Computed values

| crystal | symmetry | case | functional | remark | V/N [Å^3/atom] | measured |
|---|---|---|---|---|---|---|
| Mn6S4SeTe | Cm | +0.5% uniaxial strain along [001] | PBEsol | not the ground state | 22 | - |
| orthorhombic Au<sub>2</sub>CsRbSSe | Amm2 | - | PBEsol | - | 36 | - |
| monoclinic S<sub>3</sub>Se<sub>3</sub>Y<sub>2</sub>Zr<sub>2</sub> | Pm | - | r²SCAN | - | 26 | - |
| orthorhombic ordered AlP<sub>0.5</sub>As<sub>0.5</sub> | Pmn2<sub>1</sub> | - | GFN1-xTB (tight binding) | - | 21 | - |
| tetragonal Fe<sub>6</sub>N<sub>2</sub>NiPt | P4/mmm | P4/mmm-type order, 67% pairs of dissimilar atoms | SevenNet-l3i5 (machine-learned potential) | - | 11 | - |
| y-O<sub>7</sub>Si<sub>2</sub>Y<sub>2</sub> | - | (010)-plane biaxial strain: +1% | r²SCAN | - | 13 | unstrained O7Si2Y2 (P21/m): volume = 12.79 Å³/atom (diffraction) |
| orthorhombic AgCoNi<sub>2</sub> | Imm2 | - | PET-OMat-S (machine-learned potential) | - | 13 | - |
| Ni2CuIn5 | Imm2 | at 16 GPa | PBEsol | - | 16 | - |
| tetragonal InSb<sub>2</sub>Zn<sub>2</sub> | I4/mmm | (110)-plane biaxial strain: +1.2% | vdW-DF3-opt1 | - | 24 | - |
| Al5PAs4 | R-3m | - | GFN1-xTB (tight binding) | - | 17 | - |
| Ta2MoGe2Si4 | C2 | - | r²SCAN | - | 15 | - |
| monoclinic MoRe<sub>4</sub>Ta<sub>2</sub> | C2/m | - | optB86b-vdW | - | 16 | - |
| SrHfTeO6 | P312 | - | PBEsol | - | 15 | - |
| orthorhombic AlAsGaP | Pmm2 | (001)-plane biaxial strain: -1% | GFN1-xTB (tight binding) | - | 22 | - |
| monoclinic PdPtSi<sub>4</sub>V<sub>6</sub> | Pm | uniaxially strained by -3% along [010] | PBEsol | - | 13 | - |
| rhombohedral Bi<sub>2</sub>O<sub>6</sub>RuTi | R-3m | under 6 GPa pressure | PBEsol | - | 12 | - |
| trigonal Ni<sub>3</sub>Pb<sub>4</sub>Pt<sub>2</sub> | P3m1 | under 9 GPa pressure | HSE06 | - | 18 | - |
| triclinic C<sub>8</sub>H<sub>12</sub>O<sub>4</sub> | P-1 | - | vdW-DF-cx | - | 8 | volume = 8.54 Å³/atom (298 K, diffraction) |
| CsBaHgBi | F-43m | - | optB88-vdW | - | 43 | - |
| wurtzite TeZn | P6<sub>3</sub>mc | uniaxially strained by -1% along [11-20] | LDA | - | 28 | unstrained TeZn (P63mc): volume = 27.59 Å³/atom (diffraction) |
| hexagonal C<sub>2</sub>TaW<sub>2</sub> | P6<sub>3</sub>/mmc | - | PET-OMat-S (machine-learned potential) | - | 13 | - |
| Cu6SbSn | P-6m2 | - | GAM | - | 15 | - |
| MgIrRuNiC | Pmmm | - | r2SCAN+rVV10 | - | 12 | - |
| tetragonal LuN<sub>2</sub>OTa | P4mm | under 10 GPa pressure | PBEsol | - | 12 | - |